DFT results

Cr3B4 [Immm] by r²SCAN+D3 => formation energy -0.41 eV per atom [observed: formation enthalpy = -281.2 kJ/mol, or -0.4163 eV/atom (orthorhombic, 298 K)]
wurtzite CdS [P63mc] by HSE06 hybrid DFT => calculated electronic band gap 2.18 eV [observed: band gap = 2.4 eV (bulk)]
xenotime YbPO4 by r²SCAN+rVV10 (remark: in its own antiferromagnetic order) => net magnetization 0.00 μB/atom
CdI2-type VCl2 by r²SCAN+rVV10 => cohesive energy per atom 4.29 eV per atom [observed: cohesive energy = 3.98 eV per atom (heats of formation)]
cubic BAs [F-43m] by revPBE => long-wavelength transverse optical (TO) phonon frequency 672 1/cm [observed: zone-centre TO phonon = 695 cm⁻¹ (zinc blende, Raman scattering)]
SbTeI [C2/m] by HSEsol => atomic volume 34.9 A^3/atom [observed: volume = 34.63 Å³/atom (diffraction)]
perovskite CsCaCl3 by revTPSS => atomic volume 32.1 A^3/atom
Ru2TiSi [Fm-3m] by HSE06+D3 => lattice parameter along the a axis 5.863 Å [observed: a = 5.96 Å (L2_1, powder, XRD Rietveld refinement)]
BiMnO3 [C2/c] by AM05 (remark: without LO-TO splitting) => highest Γ-point phonon frequency 522 1/cm [observed: highest zone-centre phonon = 637.4 cm⁻¹ (300 K, Raman scattering)]
mullite-type Bi2Ga4O9 by DFT (PBEsol) => formation energy -1.72 eV per atom
euclase (BeAlSiO4(OH)) by B3LYP (remark: of the electrons alone, at long wavelengths) => index of refraction (n) 1.63, refractive index anisotropy (Δn) 0.0194 [observed: refractive index = 1.65 (euclase, at 589 nm, single value listed), size of the birefringence = 0.02 (euclase, at 589 nm, natural mineral)]
wulfenite (PbMoO4) by PBE0 => ε_s 40.1 [observed: static permittivity = 34 (along a)]